Simulation summary

formula & symmetry & case & measured & functional & remark & total magnetic moment per atom [μ_B/atom] \\
\hline
PbFeCaSrO6 & F-43m & - & - & LAK & - & 0.40 \\
Fe2MnSi3 & Cmmm & - & - & BEEF-vdW & - & 0.73 \\
V9O17 & P-1 & - & - & r2SCAN+SOC & - & 0.42 \\
PtCo4Fe5 & P4/mmm & ε_[001] = +2.4%, uniaxial & - & GGA-PBEsol & - & 2.07 \\
VMnLi4P3O12 & P1 & - & - & PBEsol+U & - & 0.33 \\
NiCo2 & Pnma & - & - & r²SCAN & - & 1.43 \\
VMoW2Te8 & P3m1 & - & - & HSE & - & 0.08 \\
Cu4Ni2SiGeO10 & Cm & - & - & r²SCAN & doubtful: two programs disagree under PBEsol & 0.44 \\
Gd2O3 (gadolinium oxide) & P6_3/mmc & - & - & PBEsol+SOC & - & 2.78 \\
inverse Heusler CoFe2Ge & - & - & saturation moment per atom 1.25 μB (polycrystal, 5 K, SQUID magnetometry at 5 T) & r2SCAN+SOC & - & 1.42 \\
NbFe4Rh & F-43m & spins parallel & - & r²SCAN & - & 1.69 \\
VPd3 & Fmmm & +2% biaxial strain in the (001) plane, other dimensions held & - & GGA-PBEsol & - & 0.00 \\
InPt6Fe & P4/mmm & - & - & BEEF-vdW & - & 0.60 \\
Sc4ZrFe5 & P4/mmm & - & - & r2SCAN+rVV10 & - & 0.72 \\
FeSCl7 & P1 & - & - & r2SCAN+D3(BJ) & - & 0.56 \\
stannite Cu2MnSnS4 & I-42m & -1% uniaxial strain along [001] & unstrained Cu2MnSnS4 (I-42m): saturation moment per atom 0.5875 μB (in a saturating field, 1.4 K, vibrating-sample magnetometry) & GGA-PBEsol & - & 0.60 \\
NiPtFe4 & P6/mmm & (0001) plane strained biaxially by +2% & - & r2SCAN+rVV10 & - & 2.06 \\
NiPd2CuFe4 & P4/mmm & - & - & GGA-PBEsol & - & 1.53 \\
Cr5Te4 & I4/m & lattice fixed to that of Ti5Te4 & - & r²SCAN & doubtful & 1.14 \\
NiPtRh4 & Pm & - & - & HSEsol & - & 1.17 \\
VSi2C3 & Cm & - & - & r²SCAN & - & 0.17 \\
FePt3 & I4/mmm & +1.5% biaxial strain in the (001) plane & unstrained FePt3 (disordered, Fm-3m): saturation moment per atom 1 μB (disordered by plastic deformation, 24.9 at.% Fe) & LDA & - & 0.90 \\
Tl2Mn3Se4 & Fmmm & - & - & r²SCAN & not the ground state & 1.06 \\
FeNb3Y2Ge4 & C222 & - & - & GGA-PBEsol & - & 0.23 \\
ScIrCoGe & F-43m & at 5 GPa & - & r²SCAN & - & 0.26 \\
Ni3CrS6 & R-3 & lattice fixed to that of CrMn3S6 & - & N12 & - & 0.15 \\
VTaCuO6 & P-1 & P-1 configuration, 67% heteroatomic pairs & - & LDA+U & not the ground state & 0.11 \\
Ni2Sr3O5 & Cmmm & - & - & GGA-PBEsol & - & 0.07 \\
Cs2Li4ReO6 & P-3m1 & - & - & r²SCAN & - & 0.08 \\
AgCu4CoSn2 & Pmm2 & -2% biaxial strain in the (010) plane & - & r²SCAN & - & 0.23 \\
VHf3Se8 & R-3m & - & - & rev-vdW-DF2+SOC & doubtful & 0.10 \\
VSe & P63/mmc & +2.4% biaxial strain in the (10-10) plane, other dimensions held & - & HISS & not the ground state & 1.50 \\